Simulation summary

Calculations on In3Ga2Al3PN7 [#8] with PET-OMat-S (machine-learned potential) yield a volume of 13.9 Å³/atom.
Calculations on Fe2PdPtNi4 [#25] with GGA-PBEsol yield a volume of 11.9 Å³/atom.
Calculations on MoPt2-type VNi2 with PET-OMAD-S (machine-learned potential) yield a volume of 11.0 Å³/atom. In experiments on it, the volume is 11.57 Å³/atom (diffraction).
Calculations on PdIrGe [#6] with vdW-DF-C09 yield a volume of 15.0 Å³/atom.
With PET-OMat-S (machine-learned potential), we obtain for HfGeSi4N8 [#6] a volume of 12.0 Å³/atom.
With PBE+D3(BJ), we obtain for ZrPtSe4 [#10] a volume of 22.2 Å³/atom.
Calculations on Al3NPAs [#156] with PET-OMat-S (machine-learned potential) yield a volume of 17.9 Å³/atom.
Calculations on Fe2CoNiB2 [#42] with GGA-PBEsol yield a volume of 8.5 Å³/atom.
With rVV10, we obtain for Ga2AsI [#8] a volume of 29.7 Å³/atom.
Calculations on L12 TiNi3 with GGA-PBEsol yield a volume of 11.3 Å³/atom. Experimentally, TiNi3 (P63/mmc) has a volume of 11.67 Å³/atom (diffraction).
Calculations on Sr4Hf2ZrNbO12 [I4/mmm] with MACE-MPA-0 (machine-learned potential) yield a volume of 14.2 Å³/atom.
With PBE+D3(BJ), we obtain for SnPtS2Se2 [#12] a volume of 22.5 Å³/atom.
Calculations on CoNiSi4 [#123] with SevenNet-l3i5 (machine-learned potential) yield a volume of 13.0 Å³/atom.
With LDA, we obtain for LuB2C2 [P4/mbm] a volume of 9.2 Å³/atom. Measurements on it find a volume of 9.76 Å³/atom (diffraction).
With PBEsol+D3(BJ), we obtain for α-As a volume of 19.9 Å³/atom. When it is measured, the volume is 21.33 Å³/atom (78 K, diffraction).
Calculations on Te5Se [C2] with PBE+D3(BJ) yield a volume of 30.8 Å³/atom.
Calculations on Pb3Sn2Se4S [#8] with LDA yield a volume of 26.0 Å³/atom.
With r²SCAN+rVV10, we obtain for L12 Ni3Pt a volume of 11.8 Å³/atom.
With GGA-PBEsol, we obtain for CsAg2I3 [#63] a volume of 38.6 Å³/atom. In the lab, CsAg2I3 (Pnma) shows a volume of 39.52 Å³/atom (diffraction).
Calculations on InAlPAs [P3m1] with PET-OMat-S (machine-learned potential) yield a volume of 24.9 Å³/atom.
With PET-MAD-S 1.6+D3(BJ) (machine-learned potential), we obtain for A-type Sc2O3 a volume of 10.9 Å³/atom. Experiment gives Sc2O3 (Ia-3) a volume of 11.92 Å³/atom (diffraction).
Calculations on alpha-cristobalite SiO2 with PBE+D3 yield a volume of 13.3 Å³/atom. Measurements on SiO2 (P43212) find a volume of 14.36 Å³/atom (301 K, diffraction).
With GGA-PBE, we obtain for Zr2TiSi3O12 [P2] a volume of 16.5 Å³/atom.
Calculations on Cs3Mg3Br5Cl4 [#2] with r²SCAN yield a volume of 30.2 Å³/atom.
With GGA-PBE, we obtain for spinel GeFe2O4 a volume of 10.8 Å³/atom. In experiments on it, the volume is 10.63 Å³/atom (diffraction).
Calculations on CuTaS3 [#62] with GGA-PBEsol yield a volume of 19.1 Å³/atom. Measurements on CuTaS3 (Pnma) find a volume of 19.80 Å³/atom (diffraction).
With GGA-PBE, we obtain for NiCu [#187] a volume of 11.5 Å³/atom.
Calculations on CrHf2CN2 [#156] with PET-OMat-S (machine-learned potential) yield a volume of 11.0 Å³/atom.
With r²SCAN, we obtain for Sc6In2CN [#225] a volume of 18.2 Å³/atom.
With LDA, we obtain for epsilon-TaN [#189] a volume of 11.0 Å³/atom. When it is measured, the volume is 11.34 Å³/atom (diffraction).
Calculations on zinc-blende SiGe [F-43m] with GGA-PBEsol yield a volume of 21.4 Å³/atom.
With rev-vdW-DF2, we obtain for ZnSiTe3 [#160] a volume of 25.5 Å³/atom.